At the DFT-PBEsol level, SnSbSe2 (P2_1/m) (biaxially strained by -1.5% in the (001) plane) shows a calculated energy gap of 0.00 eV.

At the DFT (LDA) level, Au3Cd2AsO6 (C2/m) (on the lattice of Ag3Cd2AsO6) shows an electronic density of states near the Fermi level (within about 0.4 eV) of 0.190 states/eV per atom.

At the DFT (LDA) level, Ca2H3Br (P-3m1) shows an atomic volume of 13.8 Å^3/atom.

According to DFT (r2SCAN), VZnHgGa (Amm2) has an atomic volume of 15.7 Å^3/atom.

According to hybrid DFT (HSE06), Cs3RbO2 (P-4m2) has a CBM effective mass of 0.36 m_0.

According to DFT (r2SCAN), In2Al7 (P-31m) has a mass density of 4.245 g/cc, an average nearest-neighbor distance ⟨d_NN⟩ of 2.843 Å, a cell parameter a of 5.107 Å, a lattice constant c of 7.247 Å and an average of the 12 shortest interatomic distances from the Al site of 2.941 Å.

According to DFT (r2SCAN), Pd2Au3AgIn3 (P-62m) has an atomic volume of 18.2 Å^3/atom.

At the DFT-PBEsol level, SrCd4O5 (C2/m) (lattice fixed to that of SrCa4O5) shows a calculated energy gap of 0.21 eV.

According to DFT (r2SCAN), Co4Ag (R-3m) has a heat of formation of 0.21 eV per atom.

According to DFT-PBEsol, HfZrFe4 (P-3m1) has a net spin moment of 0.92 μ_B/atom.

Measurements on InGaS3 (P61) find a band gap of 2.73 eV (imaging spectroscopic ellipsometry). At the r2SCAN+D3(BJ) level, InGaS3 (R3m) shows a calculated minimum direct energy gap of 1.052 eV.

According to SevenNet-0 (machine-learned potential), Y2Pt3Pd3 (Pmmm) (biaxially strained by +3% in the (001) plane) has an atomic volume of 18.0 Å^3/atom.

According to r2SCAN-L, HHgOF (Pmn21) (on the lattice of HCdOF) has a calculated energy gap of 0.47 eV.

At the TPSS level, Mg2As2O7 (C2/m) (lattice fixed to that of Mg2Ta2O7) shows a lowest photon energy hν with α ≥ 10 μm⁻¹ of 4.115 eV, a reflectivity at 589 nm of 9.228 %, a real part of the complex refractive index at 589 nm of 1.873, an extinction coefficient κ (λ = 589 nm) of 0.000, a real part of the complex refractive index at 193 nm of 1.840 and an extinction coefficient κ (λ = 193 nm) of 0.509.

At the SevenNet-l3i5 (machine-learned potential) level, TaNbWMo (F-43m) (uniaxial [001] strain of +1.5%) shows an energy relative to the unstrained structure of 1.637 meV per atom and a uniaxial stress (tension positive) of 2.033 GPa.

At the DFT (r2SCAN) level, La2NAs (P4/nmm) shows a heat of formation of -1.65 eV per atom.

At the rSCAN level, Cs2MnF6 (P-3m1) shows a maximum local spin moment of 2.523 μB.

At the DFT-PBEsol level, Ca4Au2O (P2_1/m) shows an electronic density of states near the Fermi level (within about 0.4 eV) of 0.447 states/eV per atom.

At the DFT (LDA) level, BiCrCl6 (C2) (parallel magnetic moments) shows a maximum local spin moment of 2.733 μB.

According to HISS, CoCuIn (I4mm) (remark: without LO-TO splitting) has a highest phonon wavenumber at q = 0 (without LO–TO splitting) of 203 cm⁻¹.

According to hybrid DFT (HSE06), Y2CF2 (P-3m1) has a calculated minimum direct energy gap of 2.145 eV.

According to hybrid DFT (HSE06), ScInSe2O8 (P-3m1) has a lowest photon energy hν with α ≥ 10 μm⁻¹ of 5.074 eV, a reflectivity at 589 nm of 8.280 %, a real part of the complex refractive index at 589 nm of 1.808, an extinction coefficient κ (λ = 589 nm) of 0.000, a real part of the complex refractive index at 193 nm of 2.608 and an extinction coefficient κ (λ = 193 nm) of 0.255.

At the DFT-PBEsol level, AsInS2 (R3m) shows a bulk modulus K of 35 GPa.

According to DFT-PBEsol, Ba2ZrO2Se2 (I4/mmm) (remark: doubtful) has a CBM effective mass of 0.51 m_0.

According to hybrid DFT (HSE06), TiSnO4 (P2_12_12_1) has an atomic volume of 11.6 Å^3/atom.

According to TM, TiV4Mo (Cmmm) has an atomic volume of 14.2 Å^3/atom.

According to DFT-PBEsol, Pd3CoPtNi5 (Pm) (+3% biaxial strain in the (001) plane) has an electronic density of states near the Fermi level (within about 0.2 eV) of 1.485 states/eV per atom, a spin polarization around the Fermi energy of -69.20 %, a maximum local spin moment of 1.916 μB and a direction-averaged in-plane stress σ_ip (positive for tension) of 8.813 GPa.

At the MACE-MPA-0 (machine-learned potential) level, Co6NiTa2Ti2 (P3m1) shows a bulk modulus K of 205 GPa.

At the EV93 level, CoTi3Cu4 (P4mm) shows a reflectivity at 589 nm of 59.55 %, a real part of the complex refractive index at 589 nm of 2.747, an extinction coefficient κ (λ = 589 nm) of 3.623, a real part of the complex refractive index at 193 nm of 1.102 and an extinction coefficient κ (λ = 193 nm) of 1.915.

At the DFT-PBEsol level, Be2Mg3SSe4 (I-4m2) shows a G_H of 22.09 GPa, a Young's modulus E in the Hill approximation of 59.08 GPa, an elastic tensor component C11 of 100.1 GPa, an elastic tensor component C12 of 26.76 GPa and an elastic tensor component C13 of 49.38 GPa.

According to r2SCAN+D3(BJ), C12H24As2Te2 (P-1) has a heat of formation of -0.04 eV per atom.

Experiment gives Bi4Ge3O12 (eulytite, I-43d) a band gap of 4.1 eV (298 K, approximate value). According to GW (G₀W₀@PBEsol), Bi4Ge3O12 (I4/mmm) has a calculated minimum direct energy gap of 3.332 eV.